Comparing methods with experiment: volume

EuTl2 (P63/mmc)
- calculated, PET-OMat-S (machine-learned potential): 31.06 Å³/atom
- calculated, GGA-PBEsol: 28.5 Å³/atom
- calculated, r²SCAN: 30.01 Å³/atom
- experiment: 29.14 Å³/atom (diffraction)

CH6ClNO (Pbcm)
- calculated, r2SCAN+rVV10: 9.69 Å³/atom
- experiment: 10.24 Å³/atom (100 K, diffraction)

Er2Zn17 (R-3m)
- calculated, r²SCAN: 15.27 Å³/atom
- experiment: 15.95 Å³/atom (diffraction)

Ba2V3O8(OH) (P21/m)
- calculated, r2SCAN+U: 13.68 Å³/atom
- experiment: 13.62 Å³/atom (293 K, diffraction)